At the r2SCAN+rVV10 level, Ti₃Ru₃AsP₂ (P-6, no. 174) shows a calculated band gap of 0.00 eV.
According to HSE, ordered Mg₀.₅Zn₀.₅Cl₂ (I4₁cd, no. 110) has a calculated band gap of 6.08 eV.
According to r²SCAN, AgGaSnSiP₄ (P-42c, no. 112) has a calculated band gap of 0.58 eV.
According to HSE, enargite (Cu₃AsS₄) has a calculated band gap of 0.94 eV. When Cu3AsS4 (Pmn21) is measured, the band gap is 1.24 eV.
At the DD-RSH-CAM with spin-orbit coupling level, Rb₂SnTe₄ (rubidium tin telluride) (Pnma, no. 62) shows a calculated band gap of 1.28 eV.
According to HSE, CaSn₂O₅ (calcium tin oxide) (Cmcm, no. 63) has a calculated band gap of 3.29 eV.
According to DD-RSH-CAM with spin-orbit coupling, antimony telluroiodide (C2/m, no. 12) has a calculated band gap of 1.11 eV. As measured, SbTeI (phase not stated) has an optical gap of 1.25 eV (along c, light polarised E parallel to c).
According to r²SCAN, Hf₄Ta₅C₆ (hafnium tantalum carbide) (Cm, no. 8) has a calculated band gap of 0.00 eV.
According to HSE, Cu₂HgSiS₄ (I-4, no. 82) has a calculated band gap of 2.01 eV.
At the HSE level, Ra2HfSi2O8 (P4bm) shows a calculated band gap of 5.91 eV.
At the GW (G₀W₀@r2SCAN) level, titanium difluoride (P6₃/mmc, no. 194) shows a calculated band gap of 2.13 eV.
At the r2SCANh level, La2CuAlO6 (R-3) shows a calculated band gap of 2.15 eV.
At the HSE level, Pb₁₂Bi₂Se₁₅ (lead bismuth selenide) (Cmcm, no. 63) shows a calculated band gap of 0.62 eV.
According to HSE, InS₉ (indium sulfide) (P-3, no. 147) has a calculated band gap of 2.80 eV.
According to HSE, BaAuTiTaO₆ (F-43m, no. 216) has a calculated band gap of 2.07 eV.
According to HSE, SiB₈O₈F₁₂ (P1, no. 1) has a calculated band gap of 10.46 eV.
According to HSE, CuTa3O8 (Ibam) has a calculated band gap of 2.56 eV.
According to HSE, SrLa₂Si₆ON₁₀ (P4bm, no. 100) has a calculated band gap of 4.13 eV.
At the r2SCAN+rVV10 level, Zn₇Al₂O₁₄H₁₄Br₆F₄ (P-1, no. 2) shows a calculated band gap of 2.06 eV.
At the HSE level, MgCdSe4 (R-3) shows a calculated band gap of 1.98 eV.
At the HSE level, ordered HgTa₀.₅Nb₀.₅HS₂ (P-6m2, no. 187) shows a calculated band gap of 0.46 eV.
According to HSE, SbOF (P212121) has a calculated band gap of 4.73 eV.
At the r2SCAN+U level, Ba₂U₃O₁₁ (barium uranium oxide) (Cm, no. 8) shows a calculated band gap of 2.47 eV.
At the r2SCAN0 level, HgSiO₃ (R-3, no. 148) shows a calculated band gap of 5.70 eV.
According to rev-vdW-DF2, Li₂CaB₃ (lithium calcium boride) (Cmcm, no. 63) has a calculated band gap of 0.00 eV.
According to HSEsol, ZrSnO4 (Cmmm) has a calculated band gap of 4.00 eV.
At the HSE level, HgS₂ (mercury sulfide) (C2/c, no. 15) shows a calculated band gap of 1.75 eV.
At the DD-r2SCANH with spin-orbit coupling level, BaZn₂P₂ (barium zinc phosphide) (P-3m1, no. 164) shows a calculated band gap of 1.27 eV.
At the HSE level, La₃Cu₃Bi₂Sb₂ (lanthanum copper bismuth antimonide) (I2₁3, no. 199) shows a calculated band gap of 0.50 eV.
According to HSE, CuSbI (R-3m, no. 166) has a calculated band gap of 1.55 eV.
At the rev-vdW-DF2 level, TaCOF₇ (Cm, no. 8) shows a calculated band gap of 6.12 eV.
At the HSE level, CsRb₂TlNd₄Te₈ (C2/m, no. 12) (remark: 4f levels left out) shows a calculated band gap of 1.92 eV.